First-principles data

HSE06+D3(BJ) run on Ga2TeSe in C2/m, ultrathin sheet, 2-layer stack finished: calculated band gap = 1.88 eV [measured: GaTe0.5Se0.5 (alloy, monoclinic, C2/m): band gap = 1.8 eV (nanostructure, photoluminescence)]
PET-OMat-S (machine-learned potential) run on intermetallic Ca3Pd2Ag7 in R-3m finished: elastic constant C44 = 18.70 GPa, Poisson's ratio (Hill average) = 0.353